Simulation summary

Task: estimate the DFT-PBEsol result for NiGeP3 in Cc, no. 9.
Answer: computed energy band gap 0.00 eV

Task: estimate the PET-OMat-S (machine-learned potential) result for MgCu2SiSe4 in I-42m, no. 121.
Answer: volume 22.5 A^3/atom
In the lab, MgCu2SiSe4 (Pmn21) shows a volume of 21.98 Å³/atom (293 K, diffraction).

Q: What does DFT (r2SCAN) give for the (11-20) surface of Ba-Ag compound BaAg2 in P6/mmm, no. 191 (t_film = 12.0 Å)?
A: The surface energy σ is 0.67 J/m².

Task: estimate the HSE06+D3 result for a neutral Se-on-S antisite (site 3 of 3) in WMo3S3Se5 in P1 (24-atom cell).
Answer: mean radial shift ⟨Δr⟩ of the defect's first neighbours (negative if inward) 0.021 Å and largest displacement of a host atom 0.030 Å

Task: estimate the PET-MAD-S 1.6 (machine-learned potential) result for the (1 1 0) surface of Y-Ag-Al compound Y4AgAl3 in P4/mmm, no. 123 (t_film = 10.0 Å).
Answer: surface energy σ 1.16 J/m²

Q: What does DFT (r2SCAN) give for the (10-10) surface of Pt-Pd-Sn compound Pt2PdSn6 in P-3m1, no. 164 (t_film = 15.7 Å)?
A: The electron work function is 4.46 eV.

Task: estimate the hybrid DFT (HSE06) result for the (1 0 0) surface of Sr-Hf-Ir-Al compound SrHfIr2Al in I-4m2, no. 119 (t_film = 12.7 Å).
Answer: electron work function 3.54 eV

Task: estimate the DFT (LDA) result for a Sn_{Zn} center (6-fold site) in ordered inverse spinel Zn2TiO4 (sublattice concentration 1/8) (remark: doubtful: the moment doesn't fit the electron count, so bands are partly filled on this k-mesh).
Answer: computed max. energy gap near EF 2.382 eV and computed highest occupied to lowest unoccupied eigenvalue gap 0.000 eV
Measurements on undoped Zn2TiO4 (cubic inverse spinel, Fd-3m) find an optical gap of 3.44 eV (direct Tauc plot, phase assigned within multiphase powder, diffuse reflectance Tauc plot).

Q: What does r2SCAN+SOC give for calcium platinum germanide (Ca2Pt2Ge) in Fdd2, no. 43 (remark: doubtful: it includes the strain energy of another functional's geometry)?
A: The E_f is -0.99 eV per atom.

Task: estimate the EV93 result for tungsten aluminum indium oxide (W2AlInO8) in C2/c, no. 15.
Answer: computed energy band gap 0.00 eV

Task: estimate the DFT-PBEsol result for InAl4AsSb2P2 in Imm2, no. 44 (remark: doubtful).
Answer: electron effective mass m* 0.36 m_0

Task: estimate the PBEsol+SOC result for a (1 0 0)-oriented UNCl surface in P4/nmm, no. 129 (t_film = 15.3 Å).
Answer: net magnetization 0.54 μB/atom